When orthorhombic CuMgZn (Imma) is calculated with r2SCAN meta-GGA, the formation energy is -0.21 eV atom⁻¹. When WN (Pm-3m) is calculated with r2SCAN meta-GGA, the net spin moment is 0.00 μ_B/atom. We ran VASP (PBEsol with hybrid band edges) on CuI doped to 10^15.1 atoms/cm³ with lithium and to 10^15 atoms/cm³ with cadmium (grown at 350 °C, anion share 0.75) and found that its log10 hole carrier concentration (cm-3) is 19.14, its acceptor ionisation energy is 0.150 eV, its base-10 logarithm of the equilibrium solubility in cm⁻³ is 21.44 and its dopant chemical potential relative to saturation is -0.632 eV. When tetragonal Si2ThV2Y (P4mm) is calculated with r2SCAN meta-GGA, the net spin moment is 0.00 μ_B/atom. We ran HSE06 hybrid DFT on Pm2SnI2 (R-3m) (remark: 4f levels left out) and found that its calculated minimum direct band gap is 0.65 eV. We ran an estimate of Eu²⁺'s light (r²SCAN+U ΔSCF and a learned potential's force constants, scaled to measurement) on tetragonal Ba3P4Rb6S16 (I-4c2) and found that its estimated Eu²⁺ 5d–4f emission energy is 2.22 eV. We ran HSE06 hybrid DFT on trigonal CdO6TeTh (P312) and found that its calculated minimum direct band gap is 4.56 eV. When tetragonal F4LiY (I41/a) is calculated with r2SCAN meta-GGA, the average volume per atom is 11.9 Å3/atom. When it is measured, the volume is 11.93 Å³/atom (diffraction). When rhombohedral B2O4Zn (R-3) is calculated with r2SCAN meta-GGA, the formation energy is -2.27 eV atom⁻¹. We ran r2SCAN meta-GGA on orthorhombic MgRhSi (Pnma) and found that its formation energy is -0.74 eV atom⁻¹. We ran DFT (PBE) on LiCa (Pm-3m) and found that its formation energy is 0.01 eV atom⁻¹. We ran r²SCAN+rVV10 on orthorhombic O4TeTh (Pca21) and found that its D_calc is 8.09 g/cm^3, its energy relative to competing phases is 27 meV atom⁻¹ and its cohesive energy per atom is 6.05 eV atom⁻¹. When the CH4···Ca adsorption complex with Ca embedded in MgO(001) at +2% substrate strain is calculated with PBE-D3, the d(adsorbate–site) is 3.04 Å and the shift of the vacuum level is -0.18 eV. We ran our DFT code (PBE) on Au3Ag-covered Au(111) at P = 100 Pa and T = 150 °C and found that its lowest energy of exchange with the subsurface layer is -0.19 eV, its O + H reaction barrier is 0.77 eV, its activation barrier for OH + H is 0.39 eV and its cleaning time (log10 of the value in seconds) is 5.86. When triclinic MoNa4O5 (P-1) is calculated with r2SCAN meta-GGA, the net spin moment is 0.00 μ_B/atom. When trigonal BiLiO6W (P312) is calculated with r²SCAN+rVV10, the D_calc is 8.32 g/cm^3, the energy relative to competing phases is 159 meV atom⁻¹ and the cohesive energy per atom is 5.04 eV atom⁻¹. We ran r²SCAN+rVV10 on orthorhombic BeF3In(021) (Pnma) and found that its E_surf is 0.29 J/m^2. We ran HSE06 hybrid DFT on Pd2In2O7 (Fd-3m) and found that its calculated E_gap is 3.36 eV. We ran r2SCAN meta-GGA on orthorhombic FNZn2 (Pna21) and found that its D_calc is 5.13 g/cm^3, its energy relative to competing phases is 13 meV atom⁻¹ and its cohesive energy per atom is 3.15 eV atom⁻¹. When monoclinic CaCl4Ge (C2) is calculated with vdW-DF-cx, the formation energy is -1.74 eV atom⁻¹. When SnSe, doped with 10^20.1 cm⁻³ Na, grown at 500 °C with anion share 1 is calculated with HSE (33% exact exchange) defect energies in mass action, the log10 hole carrier concentration (cm-3) is 20.10 and the dopant chemical potential relative to saturation is 0.176 eV. We ran DFT (PBE) on tetragonal CsNi2S2(103) (I4/mmm) and found that its E_surf is 0.18 J/m^2. When Ta impurity in Cu at 350 °C and +0.6 GPa is calculated with our DFT code (LDA) (remark: positive pressure is hydrostatic tension), the solute relaxation volume is 8.17 Å^3, the frequency prefactor is 4.21 THz, the impurity diffusion activation energy is 1.96 eV and the log10 of the solute diffusion coefficient in cm²/s is -17.97. When D8m Si3W5(101) is calculated with r2SCAN meta-GGA, the E_vac − E_F is 4.68 eV. We ran r2SCAN meta-GGA on rhombohedral Pb5Sn4Te10 (R-3m) and found that its D_calc is 7.14 g/cm^3, its energy relative to competing phases is 33 meV atom⁻¹, its cohesive energy per atom is 2.97 eV atom⁻¹ and its density of states at the Fermi level is 0.53 per eV per atom. When 4H-SiC, doped with 10^17.8 cm⁻³ Al, grown at 1500 °C with anion share 0.9 and 10^−1 bar of hydrogen, annealed at 1200 °C is calculated with HSE06 defect energies in mass action (remark: hydrogen from H2 or its compound with the anion, whichever gives it the lower chemical potential), the log10 hole carrier concentration (cm-3) is 16.91 and the dopant chemical potential relative to saturation is -0.982 eV. When Mg-doped cubic GaN (10^19 cm⁻³) grown at 750 °C with an anion share of 0.7 is calculated with our DFT code (r²SCAN), the E_F at 300 K is 0.0862 eV and the acceptor ionisation energy is 0.127 eV. We ran DFT (PBEsol) on rhombohedral AlF6Sc (R-3) and found that its D_calc is 2.80 g/cm^3. We ran our DFT code (r²SCAN) on the Pd/GaP(110) interface with its 3-plane Si interlayer terminated by P on the Pd side and found that its n-type SBH is 1.93 eV. When orthorhombic GeNiSm (Pnma) is calculated with DFT (PBEsol) (remark: 4f moments left out), the net spin moment is 0.00 μ_B/atom. We ran vdW-DF3-opt2 on Zr2PTe2 (R-3m) and found that its average volume per atom is 24.5 Å3/atom. We ran r2SCAN meta-GGA on tetragonal Cs3F7Mg2 (I4/mmm) and found that its net spin moment is 0.00 μ_B/atom.